Simulation summary

L12 Pd$_{3}$Sn [No. 221], +1% uniaxial deformation along [111], cell otherwise fixed; GGA-PBEsol (remark: without LO-TO splitting); highest zone-center phonon: 204 cm-1
AlGa$_{5}$N$_{6}$ [No. 8]; MACE-MPA-0 (machine-learned potential) (remark: without LO-TO splitting); highest zone-center phonon: 708 cm-1
CaSeO4 [Cmcm]; GGA-PBEsol (remark: without LO-TO splitting); highest zone-center phonon: 879 cm-1
CuAu-ordered GaSb$_{0.5}$As$_{0.5}$, shear strain of +2.25% between the [110] and [001] directions; GGA-PBE (remark: without LO-TO splitting); highest zone-center phonon: 226 cm-1
TaSe$_{2}$, freestanding sheet; GGA-PBEsol (remark: without LO-TO splitting); highest zone-center phonon: 268 cm-1
In2SeS [R3m], at 6 GPa; PBE+D3(BJ) (remark: without LO-TO splitting); highest zone-center phonon: 291 cm-1
H2TiWO6 [R3]; PET-OMAD-S (machine-learned potential) (remark: without LO-TO splitting); highest zone-center phonon: 1312 cm-1
zinc-blende InP [F-43m], +1.5% biaxial strain in the (001) plane; GGA-PBEsol (remark: without LO-TO splitting); highest zone-center phonon: 295 cm-1 [experimental value: InP (F-43m): highest zone-centre phonon 304 cm⁻¹ (at room temperature, by Raman scattering, on a single crystal)]